Computed values

Compound & Symmetry & System & experiment & Functional & Remark & Result \\
\hline
Li3TaS3Te & R3m & - & - & HSE & - & calculated direct gap E$_g$,dir 3.740 eV; harmonic mean of the directional hole effective masses 1.738 m_0 \\
iridium monoboride (IrB) & Pnma & - & - & HSEsol & - & near-Fermi-level density of states (DOS, window half-width ≈ 0.2 eV) 0.066 states/eV per atom; E − E(P4/nmm) -37.16 meV/atom \\
NaInS$_2$ & I-42d & - & NaInS2 (R-3m): volume 20.76 Å³/atom (diffraction) & HSE & - & average volume per atom 27 Å³/atom \\
alpha-Ta2C & P-3m1 & +3.6% shear strain between [11-20] and [1-100] & - & HSE & without LO-TO splitting & highest phonon wavenumber at q = 0 (without LO–TO splitting) 708 cm-1 \\
Sc$_4$CS$_3$ & Cmmm & - & - & r2SCAN+rVV10 & - & near-Fermi-level density of states (DOS, window half-width ≈ 0.2 eV) 0.306 states/eV per atom \\
NbAl$_5$ & Cm & - & - & HSE & doubtful: it includes the strain energy of another functional's geometry & E$_f$ -0.2 eV per atom \\
CdI2-type platinum dioxide & - & - & - & SCAN+rVV10 & - & calculated direct gap E$_g$,dir 2.390 eV \\
InAl$_3$AsSb$_3$ & P3m1 & - & - & r²SCAN & without LO-TO splitting & highest phonon wavenumber at q = 0 (without LO–TO splitting) 350 cm-1 \\